CuMgO2 (Cmme) by DFT (r2SCAN) => gap slope with pressure -12.7 meV/GPa, calculated gap slope with log volume 2.00 eV, calculated least direct gap slope with log volume 1.80 eV, log moment slope with log volume 0.07, hydrostatic bulk modulus 157 GPa
C14H16CdN2O6S (C2/c) by r²SCAN+rVV10 => gap slope with pressure -26.7 meV/GPa, calculated gap slope with log volume 0.55 eV, calculated least direct gap slope with log volume 0.55 eV, hydrostatic bulk modulus 20.6 GPa
Al2MoO6 (P4_2/mnm) by DFT (r2SCAN) => gap slope with pressure -0.8 meV/GPa, calculated gap slope with log volume 0.19 eV, calculated least direct gap slope with log volume 0.19 eV, hydrostatic bulk modulus 232 GPa
LiVO2 (C2/m) by r²SCAN+U => gap slope with pressure -8.5 meV/GPa, calculated gap slope with log volume 1.08 eV, calculated least direct gap slope with log volume 1.05 eV, log moment slope with log volume 0.28, hydrostatic bulk modulus 127 GPa
scheelite-type zirconium silicate by DFT (r2SCAN) => gap slope with pressure 16.3 meV/GPa, calculated gap slope with log volume -3.95 eV, calculated least direct gap slope with log volume -3.28 eV, hydrostatic bulk modulus 243 GPa [expt.: ZrSiO4 (zircon, tetragonal, I41/amd): bulk modulus 227 GPa (single crystal, high-pressure single-crystal XRD)]
NaAg3S2 (Fd-3m) by DFT (r2SCAN) => gap slope with pressure 37.2 meV/GPa, calculated gap slope with log volume -1.30 eV, calculated least direct gap slope with log volume -1.30 eV, hydrostatic bulk modulus 34.9 GPa
CaCuMg14O16 (Pmmm) by DFT (r2SCAN) => gap slope with pressure -4.1 meV/GPa, calculated gap slope with log volume 0.66 eV, hydrostatic bulk modulus 161 GPa
calcite LuBO3 (R-3c) by DFT (r2SCAN) => gap slope with pressure 40.6 meV/GPa, calculated gap slope with log volume -6.26 eV, hydrostatic bulk modulus 154 GPa
Rb2SeF6 (P-3m1) by DFT (r2SCAN) => gap slope with pressure -19.1 meV/GPa, calculated gap slope with log volume 0.54 eV, calculated least direct gap slope with log volume -0.08 eV, hydrostatic bulk modulus 28.1 GPa
BiCuF6 (R-3) by DFT (r2SCAN) => gap slope with pressure 102 meV/GPa, calculated gap slope with log volume -1.49 eV, calculated least direct gap slope with log volume -1.55 eV, log moment slope with log volume -0.28, hydrostatic bulk modulus 14.6 GPa
2-manganese tetraphosphide by DFT (r2SCAN) => gap slope with pressure 10.3 meV/GPa, calculated gap slope with log volume -1.49 eV, calculated least direct gap slope with log volume -1.95 eV, hydrostatic bulk modulus 144 GPa
BaAg2Se2 (P-3m1) by r²SCAN+rVV10 => gap slope with pressure 28.6 meV/GPa, calculated gap slope with log volume -1.50 eV, calculated least direct gap slope with log volume -1.50 eV, hydrostatic bulk modulus 52.6 GPa
ordered Hg0.5Cd0.5Te (Pnma) by r²SCAN+rVV10 => gap slope with pressure 117 meV/GPa, calculated gap slope with log volume -2.45 eV, calculated least direct gap slope with log volume -2.45 eV, hydrostatic bulk modulus 20.8 GPa
CdI2-type cobalt(II) bromide by r²SCAN+U+rVV10 => gap slope with pressure -34.6 meV/GPa, calculated gap slope with log volume 0.75 eV, calculated least direct gap slope with log volume 0.82 eV, log moment slope with log volume 0.04, hydrostatic bulk modulus 21.6 GPa [expt.: bulk modulus 24.9 GPa]
Ba7Nb(BO3)6 (R-3) by DFT (r2SCAN) => gap slope with pressure 5.3 meV/GPa, calculated gap slope with log volume -0.33 eV, calculated least direct gap slope with log volume -0.41 eV, hydrostatic bulk modulus 62.0 GPa
CsHBrCl (Ima2) by r²SCAN+rVV10 => gap slope with pressure 199 meV/GPa, calculated gap slope with log volume -2.68 eV, calculated least direct gap slope with log volume -2.68 eV, hydrostatic bulk modulus 13.5 GPa
Ba2SeF2 (Fddd) by r²SCAN+rVV10 => gap slope with pressure -5.8 meV/GPa, calculated gap slope with log volume 0.28 eV, calculated least direct gap slope with log volume 0.53 eV, hydrostatic bulk modulus 48.8 GPa
CdIn4As4Se (R3m) by r²SCAN+rVV10 => gap slope with pressure 74.6 meV/GPa, calculated gap slope with log volume -4.37 eV, calculated least direct gap slope with log volume -4.37 eV, hydrostatic bulk modulus 58.5 GPa
C13H13N3O4 (Pc) by r²SCAN+rVV10 => gap slope with pressure -180 meV/GPa, calculated gap slope with log volume 2.61 eV, calculated least direct gap slope with log volume 1.72 eV, hydrostatic bulk modulus 14.5 GPa
Ag2MgInF7 weberite by DFT (r2SCAN) => gap slope with pressure -32.8 meV/GPa, calculated gap slope with log volume 2.36 eV, calculated least direct gap slope with log volume 2.35 eV, hydrostatic bulk modulus 72.1 GPa
AuAlS2 (Ibam) by r²SCAN+rVV10 => gap slope with pressure -184 meV/GPa, calculated gap slope with log volume 5.07 eV, calculated least direct gap slope with log volume 2.64 eV, hydrostatic bulk modulus 27.6 GPa
Ca2YRuO6 (Pc) by DFT (r2SCAN) => gap slope with pressure -4.8 meV/GPa, calculated gap slope with log volume 0.69 eV, calculated least direct gap slope with log volume 0.71 eV, log moment slope with log volume 0.09, hydrostatic bulk modulus 143 GPa
alpha-cesium fluorosulfite (Pnma) by DFT (r2SCAN) => gap slope with pressure -32.2 meV/GPa, calculated gap slope with log volume 0.51 eV, calculated least direct gap slope with log volume 0.60 eV, hydrostatic bulk modulus 15.7 GPa
C15H15Hf (P6_3/m) by r²SCAN+rVV10 => gap slope with pressure -52.0 meV/GPa, calculated gap slope with log volume 0.79 eV, calculated least direct gap slope with log volume 0.75 eV, hydrostatic bulk modulus 15.2 GPa